crystal	space group	system	theory	result	lab value
AlIn3P3As	P3m1, No. 156	-	HSE06	lattice constant a 4.120 Å; lattice constant c 13.57 Å; density 4.489 g/cm³; mean distance to the nearest neighbour 2.495 Å; shortest distance from Al to its first shell of neighbours 2.372 Å; longest distance from Al to its first shell of neighbours 2.475 Å	-
CaZrSeO6	P312	-0.8% biaxial strain in the (11-20) plane	HSE06	lattice constant a 5.176 Å; lattice constant c 4.919 Å; density 4.426 g/cm³; mean distance to the nearest neighbour 1.892 Å; shortest distance from O to its first shell of neighbours 1.791 Å; longest distance from O to its first shell of neighbours 1.797 Å	-
C49 titanium disilicide	Cmcm, No. 63	-	r2SCAN	lattice constant a 3.528 Å; lattice constant b 13.51 Å; lattice constant c 3.565 Å; density 4.066 g/cm³; mean distance to the nearest neighbour 2.489 Å	density 3.9 g/cm³ (C49); TiSi2 (Cmcm): a = 3.55, b = 13.49, c = 3.55 Å (film, X-ray diffraction, on the paper's own axes)
PbInScCl6	P312, No. 149	+1% uniaxial strain parallel to [0001]	HSE06	lattice constant a 7.113 Å; lattice constant c 6.833 Å; density 3.215 g/cm³; mean distance to the nearest neighbour 2.633 Å; shortest distance from Sc to its first shell of neighbours 2.505 Å; longest distance from Sc to its first shell of neighbours 2.505 Å	-
MoNbTi2S8	Pmm2, No. 25	+2% uniaxial strain parallel to [100]	r2SCAN+rVV10	lattice constant a 3.365 Å; lattice constant b 12.11 Å; lattice constant c 5.686 Å; density 3.878 g/cm³; mean distance to the nearest neighbour 2.428 Å; shortest distance from S to its first shell of neighbours 2.413 Å	-
Ru2LaAsP	I4mm, No. 107	-	PBEsol	lattice constant a 4.085 Å; lattice constant c 10.58 Å; density 8.410 g/cm³; mean distance to the nearest neighbour 2.513 Å	-
C4H10O	P1, No. 1	under 1.5 GPa pressure	rVV10	lattice constant a 4.868 Å; lattice constant c 8.449 Å; density 1.207 g/cm³; mean distance to the nearest neighbour 1.086 Å; shortest distance from C to its first shell of neighbours 1.096 Å; longest distance from C to its first shell of neighbours 1.104 Å	C4H10O (P1): a = 5.101, b = 5.531, c = 9.032 Å (110 K, powder X-ray diffraction, on the paper's own axes)
RhV2SbO6	P1, No. 1	-	PBE+U	lattice constant a 5.342 Å; lattice constant b 5.640 Å; lattice constant c 7.852 Å	-